Simulation summary

When PbMg2CdZn2Se6 (Cm) is calculated with DFT-PBEsol, the theoretical electronic band gap is 1.34 eV.
We ran DFT (r2SCAN) on Si₄C₃Ge (I-42m) (under uniaxial strain of +1.6% in the [001] direction, other dimensions fixed) and found that its theoretical electronic band gap is 0.35 eV.
We ran hybrid DFT (HSE06) on SrSnF₆ (Fm-3m) and found that its theoretical electronic band gap is 8.10 eV.
We ran HISS on NaAgAl₂S₄ (I-4) (+1% biaxial strain parallel to (001)) and found that its theoretical electronic band gap is 4.14 eV.
When MoTe₂ (molybdenum(IV) telluride) (P-6m2) is calculated with revPBE0, the theoretical electronic band gap is 2.15 eV. In the lab, MoTe2 (P63/mmc) shows a band gap of 1.0 eV (single crystal, resistivity versus temperature).
We ran GW (G0W0 from r2SCAN) on Ba₂AuBi (Fm-3m) (in the unit cell of Ba₂AuSb) and found that its theoretical electronic band gap is 0.93 eV.
We ran hybrid DFT (HSE06) on CaVZnF₆ (P312) (+1.2% biaxial strain parallel to (0001)) and found that its theoretical electronic band gap is 2.91 eV.
When ordered In₀.₄Sc₀.₄Al₀.₂N (R3m) is calculated with DFT-PBEsol, the theoretical electronic band gap is 0.94 eV.
We ran hybrid DFT (HSE06) on CsAcSe₂ (P6₃/mmc) and found that its theoretical electronic band gap is 3.32 eV.
When La2Au3Ag (Pmm2) is calculated with DFT-PBEsol, the theoretical electronic band gap is 0.00 eV.
When BaCu₂Al (R-3m) is calculated with LAK, the theoretical electronic band gap is 0.00 eV.
When YCu3Zn2 (Cmmm) is calculated with DFT (LDA), the theoretical electronic band gap is 0.00 eV.
When cubic barium difluoride (Fm-3m) is calculated with r2SCAN0, the theoretical electronic band gap is 9.90 eV. Measurements on it find a band gap of 11.0 eV (cubic fluorite).
We ran DD-PBE0 on YScIn₂N₄ (C2/m) (+1.2% biaxial strain parallel to (001)) and found that its theoretical electronic band gap is 2.52 eV.
We ran optB86b-vdW on wolframite-type scandium orthoniobate (+2% biaxial strain parallel to (001)) and found that its theoretical electronic band gap is 3.51 eV. Experiment gives unstrained ScNbO4 (monoclinic wolframite-type, P2/c) a band gap of 4.8 eV (powder, UV-vis diffuse reflectance).
We ran DFT (r2SCAN) on MgZn2STeSe (C2) and found that its theoretical electronic band gap is 1.99 eV.
When NiMoO3 (R-3) (-1% biaxial strain in the (0001) plane) is calculated with hybrid DFT (HSE06) (remark: doubtful: the run may have ended in a false, metastable or unconverged electronic or spin state), the theoretical electronic band gap is 0.00 eV.
When Pd₄Au (Fmmm) is calculated with optB88-vdW, the theoretical electronic band gap is 0.00 eV.
When AlP (P42/mnm) (+3% uniaxial strain along [001]) is calculated with HSEsol, the theoretical electronic band gap is 2.00 eV. In the lab, unstrained AlP (F-43m) shows a band gap of 2.45 eV (300 K, indirect absorption edge).
When ordered Sc₀.₇₅Ga₀.₂₅N (I4/mmm) (at a pressure of 7.5 GPa) is calculated with hybrid DFT (HSE06), the theoretical electronic band gap is 1.58 eV.
When Hf₂PdIr (Fm-3m) (in the unit cell of Hf₂MnIr) is calculated with hybrid DFT (HSE06), the theoretical electronic band gap is 0.00 eV.
We ran DD-r2SCANH on InSbO₄ (indium antimonate) (I-4) and found that its theoretical electronic band gap is 6.11 eV.
We ran hybrid DFT (HSE06) on SrPtCu (P-6m2) and found that its theoretical electronic band gap is 0.00 eV.
We ran PBEsol+U on HfTiO4 (P21/m) and found that its theoretical electronic band gap is 4.00 eV. Experiment gives HfTiO4 (orthorhombic, Pbcn) an optical gap of 3.42 eV (film, as deposited, indirect allowed transition, XPS Hf:Ti 0.48:0.52, optical absorption).
We ran hybrid DFT (HSE06) on LiY2C3O9F (P-6m2) and found that its theoretical electronic band gap is 6.06 eV.
When Mo (molybdenum) (Fd-3m) is calculated with hybrid DFT (HSE06), the theoretical electronic band gap is 0.00 eV. When Mo (Im-3m) is measured, the band gap is 0 eV (a metal, no gap).
When ZrSn₂S₂Se₄ (P3m1) is calculated with HSE12s, the theoretical electronic band gap is 1.16 eV.
When TiSi₄C₅ (I-4) is calculated with HSEsol, the theoretical electronic band gap is 2.66 eV.
When PtPdAgAl (P4mm) is calculated with DFT (LDA), the theoretical electronic band gap is 0.00 eV.
We ran r2SCAN+rVV10 on CoMo₃ (Immm) (uniaxially strained by -0.5% along [001]) and found that its theoretical electronic band gap is 0.00 eV.
When LiHgBr₃ (C2/m) (+1% biaxial strain parallel to (001)) is calculated with rMGGAC, the theoretical electronic band gap is 2.98 eV.
When SnSiO4 (I-4) is calculated with DSH, the theoretical electronic band gap is 7.75 eV.